Computed values

At the r2SCAN level, an Al substitutional on vanadium in B2 VRu [Pm-3m] (1/16 substitution) shows a lattice constant a of 2.986 Å, a mean distance from the doped site to its 8 nearest neighbours of 2.596 Å and a change in volume per atom of -0.052 %. According to r2SCAN, tetragonal Sr2Rh4AgSb3 [P-4m2] has a lattice constant a of 4.441 Å and a lattice constant c of 10.93 Å. According to r2SCAN, a Mg substitutional on Zn (6-fold site) in cubic Ti3Zn3N [Fd-3m] (1/12 substitution) has a lattice constant a of 11.46 Å, a mean distance from the doped site to its 6 nearest neighbours of 2.539 Å and a change in volume per atom of 1.590 %. At the r2SCAN level, Al7As6Sb [Cm] shows a lattice constant a of 13.48 Å, a lattice constant b of 4.067 Å and a lattice constant c of 12.19 Å. According to r2SCAN+D3(BJ), Sn2WMoS8 [P3m1] has a lattice constant a of 3.370 Å and a lattice constant c of 24.56 Å. At the r2SCAN level, a Na substitutional on Nb (5-fold site) in gamma-Nb4N3 (1/20 substitution) shows a lattice constant a of 4.402 Å, a lattice constant c of 8.610 Å, a mean distance from the doped site to its 5 nearest neighbours of 2.266 Å and a change in volume per atom of 0.218 %. At the HSE06 level, rhombohedral KSrBr3 [R-3] shows a lattice constant a of 7.978 Å and a lattice constant c of 21.87 Å. According to r2SCAN, Ru3Ir [P-6m2] has a lattice constant a of 2.711 Å and a lattice constant c of 8.586 Å. According to r2SCAN+D3(BJ), V substituting for Pt (next to 5 S and 1 Se) in Pt4S3Se3Te2 [P1] (1 in 8) has a lattice constant a of 3.743 Å, a lattice constant b of 6.475 Å, a lattice constant c of 10.89 Å, a mean distance from the doped site to its 6 nearest neighbours of 2.498 Å and a change in volume per atom of -0.827 %. According to HSE06, a S substitutional on N in monoclinic Y4AlSiNO8 [P21/c] (1/4 substitution) has a lattice constant a of 7.681 Å, a lattice constant b of 10.43 Å, a lattice constant c of 10.82 Å, a mean distance from the doped site to its 2 nearest neighbours of 2.235 Å and a change in volume per atom of 1.545 %. In the lab, NdSeF (P4/nmm) shows a = 4.02 Å (powder XRD). According to PBEsol, tetragonal NdSeF [P4/nmm] has a lattice constant a of 3.992 Å, a lattice constant c of 7.029 Å, a density of 7.180 g/cm³, a mean distance to the nearest neighbour of 2.670 Å and a shortest distance between two atoms of 2.512 Å. As measured, ScCuGe (P-62m) has a = 6.518 Å (Guinier powder X-ray diffraction). According to r2SCAN, ScCuGe [P-62m] has a lattice constant a of 6.499 Å, a lattice constant c of 3.961 Å, a density of 6.228 g/cm³, a mean distance to the nearest neighbour of 2.600 Å and a shortest distance between two atoms of 2.513 Å. According to PBEsol, tetragonal Ba4As [I4/m] has a lattice constant a of 10.73 Å and a lattice constant c of 4.133 Å. At the PBEsol level, tetragonal CoPt4Ni [P4/mmm] shows a lattice constant a of 2.709 Å, a lattice constant c of 11.14 Å, a density of 18.24 g/cm³, a mean distance to the nearest neighbour of 2.594 Å and a shortest distance between two atoms of 2.588 Å. At the PBEsol level, monoclinic Mn2Ni2Co [Cm] shows a lattice constant a of 4.238 Å, a lattice constant b of 2.446 Å, a lattice constant c of 10.13 Å, a density of 9.139 g/cm³, a mean distance to the nearest neighbour of 2.430 Å and a mean distance from Ni to its 12 nearest neighbours of 2.458 Å. At the r2SCAN level, trigonal ZrNb2Si2C5 [P3m1] shows a lattice constant a of 3.289 Å and a lattice constant c of 13.93 Å. According to r2SCAN, a Sr substitutional on Rh in hexagonal WRh3 [P63/mmc] (1/18 substitution) has a lattice constant a of 5.554 Å, a lattice constant c of 4.407 Å, a mean distance from the doped site to its 12 nearest neighbours of 2.866 Å and a change in volume per atom of 4.423 %. In experiments on Li2VF6 (P42/mnm), a = 4.6, c = 8.966 Å (powder X-ray diffraction). At the r2SCAN level, Li2VF6 [P42/mnm] shows a lattice constant a of 4.566 Å and a lattice constant c of 8.915 Å. At the r2SCAN level, orthorhombic CoNiSi4 [Pmmn] shows a lattice constant a of 3.764 Å, a lattice constant b of 5.343 Å, a lattice constant c of 7.536 Å, a density of 5.039 g/cm³, a mean distance to the nearest neighbour of 2.290 Å and a shortest distance between two atoms of 2.276 Å. At the PBEsol level, a thin film exposing the (100) face of Pt4NiCu5 (approximately 13 Å thick, indexed in the unit cell of the ordered structure) shows a lattice constant a of 3.767 Å, a lattice constant b of 5.229 Å, a mean distance to the nearest neighbour of 2.533 Å and a height between the outermost atoms of 11.47 Å. According to r2SCAN, Sn substituting for Mg in MgSc2Au4Al [R-3m] (1 in 4) has a lattice constant a of 4.680 Å, a lattice constant c of 22.89 Å, a mean distance from the doped site to its 8 nearest neighbours of 3.000 Å and a change in volume per atom of 0.731 %. At the r2SCAN level, tetragonal V4W5 [I4/mmm] shows a lattice constant a of 9.235 Å, a lattice constant c of 3.091 Å, a density of 14.15 g/cm³, a mean distance to the nearest neighbour of 2.652 Å and a shortest distance between two atoms of 2.650 Å. According to r2SCAN, a S substitutional on Te in monoclinic AuSbTe [C2/c] (1/12 substitution) has a lattice constant a of 11.96 Å, a lattice constant b of 4.776 Å, a lattice constant c of 12.49 Å, a mean distance from the doped site to its 6 nearest neighbours of 3.130 Å and a change in volume per atom of -0.970 %. According to HSE06, a Zr substitutional on Mo (site 1 of 2) in beta-magnesium molybdate (1/4 substitution) has a lattice constant a of 10.48 Å, a lattice constant b of 9.369 Å, a lattice constant c of 7.190 Å, a mean distance from the doped site to its 4 nearest neighbours of 1.997 Å and a change in volume per atom of 3.025 %. At the r2SCAN level, P substituting for O (4-fold site) in Ba3MoO6 [C2/m] (1 in 18) shows a lattice constant a of 11.15 Å, a lattice constant b of 6.330 Å, a lattice constant c of 6.427 Å, a mean distance from the doped site to its nearest neighbour of 2.609 Å and a change in volume per atom of 4.512 %. According to r2SCAN, tetragonal magnesium germanium arsenide [I-42d] has a lattice constant a of 5.957 Å and a lattice constant c of 11.10 Å. According to HSE06, a Br substitutional on Cl (site 2 of 2) in tetragonal Rb2NiCl5 [I4mm] (1/20 substitution) has a lattice constant a of 7.214 Å, a lattice constant c of 9.592 Å, a mean distance from the doped site to its nearest neighbour of 2.357 Å and a change in volume per atom of 0.827 %. According to r2SCAN, a Cl substitutional on N (next to 2 Hf and 4 Sc) in rhombohedral Sc5Hf3N8 [R-3m] (1/16 substitution) has a lattice constant a of 6.425 Å, a lattice constant c of 15.77 Å, a mean distance from the doped site to its 6 nearest neighbours of 2.445 Å and a change in volume per atom of 2.842 %. At the r2SCAN level, orthorhombic BaMgSi [Pnma] shows a lattice constant a of 8.226 Å, a lattice constant b of 4.786 Å and a lattice constant c of 8.503 Å. According to r2SCAN, a Si substitutional on Al in tetragonal ZrIn2Al [I4/mmm] (1/9 substitution) has a lattice constant a of 4.123 Å, a lattice constant c of 9.682 Å, a mean distance from the doped site to its 12 nearest neighbours of 3.077 Å and a change in volume per atom of -0.287 %. According to r2SCAN, an In substitutional on Ga (next to 4 As) in tetragonal Ga3Al3P4As2 [P-4m2] (1/12 substitution) has a lattice constant a of 3.929 Å, a lattice constant c of 16.63 Å, a mean distance from the doped site to its 4 nearest neighbours of 2.572 Å and a change in volume per atom of 0.957 %. According to r2SCAN, Sb substituting for Cr in CrGaAl2 [I4/mmm] (1 in 8) has a lattice constant a of 3.883 Å, a lattice constant c of 8.141 Å, a mean distance from the doped site to its 12 nearest neighbours of 2.917 Å and a change in volume per atom of 4.913 %.